Simulation summary

Within PBEsol, Ag₄Ca₃In₂ [No. 12] (uniaxially strained by -2.4% along [100]) is found to have a theoretical energy gap of 0.00 eV. Li₇Sn [No. 2] (lattice fixed to that of Li₇Al) was studied in HSE06, where its theoretical energy gap equals 0.00 eV. Within HSE12s, Ti4NbW3Cu4 [Pmm2] is found to have a theoretical energy gap of 0.00 eV. AgAuNiSn [No. 156] (at 10 gigapascals) was studied in HSE06, where its theoretical energy gap equals 0.00 eV. Within HSE06, CsNbN2 [Fd-3m] is found to have a theoretical energy gap of 2.61 eV. Cd₂Pb₃SnTe₆ [No. 156] was studied in r2SCAN, where its theoretical energy gap equals 0.21 eV. Ga₃Hf₅ [No. 123] was studied in r2SCAN, where its theoretical energy gap equals 0.00 eV. Au₂GaPtSc₄ [No. 166] was studied in LDA, where its theoretical energy gap equals 0.00 eV. Within PBEsol+D3(BJ), wurtzite ZnS [P63mc] is found to have a theoretical energy gap of 1.98 eV. As measured, it has a band gap of 3.91 eV (2H, 2 K, gap at Gamma). BCMg₄ [No. 156] was studied in HSE12s, where its theoretical energy gap equals 0.00 eV. Sr2ZrTiO6 [P4/mmm] (on the lattice of Ca2ZrTiO6) was studied in HSE06, where its theoretical energy gap equals 3.43 eV. Ti3Pt2NiSi3 [P3m1] (+2% uniaxial strain along [11-20]) was studied in WC, where its theoretical energy gap equals 0.84 eV. Within LDA, BN₃Zr₄ [No. 221] is found to have a theoretical energy gap of 0.00 eV. Within TM, As₂CaNi₂ [No. 129] (under biaxial strain of -4.5% in the (001) plane, other dimensions fixed) is found to have a theoretical energy gap of 0.00 eV. As measured, unstrained As2CaNi2 (I4/mmm) has a band gap of 0 eV (a metal, no gap). Within HSE06, CdGaSbS [R3m] (+1.5% biaxial strain in the (11-20) plane) is found to have a theoretical energy gap of 0.66 eV. Ge₄La₃Rh₄ [No. 71] was studied in vdW-DF-cx, where its theoretical energy gap equals 0.00 eV.